Computed values

NbS [P-6m2], (11-20) surface, 6.5 Å film
functional: MS2
work function: 4.00 eV

tetragonal lithium barium phosphide (Li4BaP2) [I4_1/amd, no. 141], (110) slab, thickness t = 4.9 Å
functional: PBEsol
work function: 3.29 eV

titanium niobium oxide (TiNbO4), slab cut parallel to the (100) plane, ~13 Å thick ({110} of the parent tetragonal lattice), outermost O replaced by S
functional: r2SCAN
remark: doubtful
work function: 5.43 eV

monoclinic iron phosphorus trisulfide (FePS3) [C2/m, no. 12], freestanding sheet, 2L
functional: LDA
work function: 5.27 eV
observed: FePS3 (layered van der Waals crystal, C2/m): work function 4.9 eV ((001) face, UPS)

chromium monotelluride (CrTe), slab cut parallel to the (10-10) plane, ~10 Å thick, outermost Te replaced by Se
functional: PBEsol
work function: 4.61 eV

NiSi [Pmmn], (001) surface, 14.0 Å film
functional: PBEsol
work function: 4.60 eV
observed: NiSi (Pnma): work function 4.84 eV (approximate value)

tetragonal Ni5Li4Ga intermetallic [P4/m, no. 83], (110) slab, thickness t = 4.4 Å
functional: PBE
work function: 3.28 eV

tetragonal tin copper oxide (SnCuO2) [P4mm, no. 99], freestanding sheet, 4L
functional: rev-vdW-DF2+U
remark: doubtful
work function: 5.61 eV

ordered W0.5Mo0.5Si2, slab cut parallel to the (100) plane, ~8 Å thick ({001} of the parent tetragonal lattice), outermost Si replaced by Al
functional: optB86b-vdW
work function: 3.45 eV

orthorhombic MoReS2Te2 (110) surface [Imm2, no. 44], thickness t = 5.1 Å
functional: PBE
work function: 4.61 eV

La3Sc intermetallic, slab cut parallel to the (0001) plane, ~8 Å thick, outermost La replaced by Lu
functional: LDA
work function: 3.67 eV

tetragonal Fe2CoNi2 intermetallic [I4mm, no. 107], (110) slab, thickness t = 5.2 Å
functional: PBEsol
work function: 4.80 eV